We ran r²SCAN+SOC on holes in ScOF (P21/c) and found that its highest power factor normalised by the relaxation time at room temperature is 28 ×10¹⁰ W/(m K² s), its highest power factor normalised by the relaxation time at 600 K is 45 ×10¹⁰ W/(m K² s) and its highest power factor normalised by the relaxation time at 900 K is 50 ×10¹⁰ W/(m K² s). When copper indium disulfide (Pna2_1) is calculated with r2SCAN, the cv at 298 K is 0.377 J/(g K). We ran r²SCAN+SOC on conduction-band electrons in scandium(III) iodate (R-3) and found that its Seebeck coefficient at room temperature and a carrier concentration of 1e+18 cm⁻³ is -707 μV K⁻¹, its Seebeck coefficient at room temperature and a carrier concentration of 1e+19 cm⁻³ is -509 μV K⁻¹, its Seebeck coefficient at room temperature and a carrier concentration of 1e+20 cm⁻³ is -312 μV K⁻¹ and its Seebeck coefficient at room temperature and a carrier concentration of 1e+21 cm⁻³ is -120 μV K⁻¹. We ran r²SCAN+U and HSE06 on BiMoO4 (Pnc2) and found that its 44 component of the elastic stiffness tensor in Voigt notation is 31.7 GPa, its 55 component of the elastic stiffness tensor in Voigt notation is 25.8 GPa and its 66 component of the elastic stiffness tensor in Voigt notation is 81.1 GPa. When holes in TeO2 (P-1) is calculated with HSE06+SOC, the Seebeck coefficient at 900 K and a carrier concentration of 1e+18 cm⁻³ is 787 μV K⁻¹, the Seebeck coefficient at 900 K and a carrier concentration of 1e+19 cm⁻³ is 588 μV K⁻¹, the Seebeck coefficient at 900 K and a carrier concentration of 1e+20 cm⁻³ is 390 μV K⁻¹ and the Seebeck coefficient at 900 K and a carrier concentration of 1e+21 cm⁻³ is 186 μV K⁻¹. We ran r²SCAN+U on SrMn(PO4)2 (P-3) (300 K) and found that its median heat-carrier MFP is 2.8 nm, its thermal-conductivity-weighted median phonon group velocity is 2.8 km/s and its median relaxation time of heat-carrying phonons is 1.1 ps. When Ba3Pb2(BO3)3Br (C222_1) is calculated with r2SCAN, the dominant Raman mode frequency is 199 1/cm, the Raman peak area percent (strongest line) is 15, the Raman efficiency dS/dΩ of the most intense line is 78 ×10⁻⁹ per cm per sr, the total Raman scattering efficiency is 530 ×10⁻⁹ per cm per sr and the average high-frequency dielectric constant ε∞ is 3.68. When lead titanium oxide (P2_1/m) is calculated with r2SCAN, the mean atomic volume is 15.3 Å3/atom. Experiment gives PbTiO3 (P4mm) a volume of 12.63 Å³/atom (diffraction).